compound	space group	case	measured	theory	remark	result
Ti8CN3	P2/m	+4.5% strain applied along the [010] axis	-	GFN1-xTB (tight binding)	doubtful: it relaxed to a cell whose proportions differ from the given one's by over 8%	energy relative to the unstrained cell 15.94 meV/atom; uniaxial stress, positive in tension 8.480 GPa
NiBr2 (nickel dibromide)	P-3m1	input structure in space group C2/m	NiBr2 (R-3m): volume 24.21 Å³/atom (diffraction)	rev-vdW-DF2	-	volume 23.1 Å³ per atom
PbGeO3 (lead metagermanate)	Cm	under uniaxial strain of +2% in the [100] direction, other dimensions fixed	PbGeO3 (phase not stated): optical gap 3.94 eV (powder, nanostructure, flower-like microstructures of nanorods 100-300 nm wide, optical absorption edge)	HSE06@PBE	-	theoretical band gap 0.76 eV
TaNb4N5	C2/m	-	-	DFT (PBE)	-	formation energy -0.95 eV per atom
Al2InN3	P63mc	under +1.12% shear between [1-100] and [0001]	-	DFT (r2SCAN)	-	theoretical band gap 1.72 eV
GaBO2S	Ima2	-	-	DFT (r2SCAN)	-	mean electron effective mass 0.37 electron masses
Zn2CdMgO4	P1	-	-	DFT (PBE)	-	volume 13.4 Å³ per atom
BaZrNi8Sn2	Cmmm	-1.5% uniaxial strain along [100]	-	DFT (PBE)	-	volume 15.8 Å³ per atom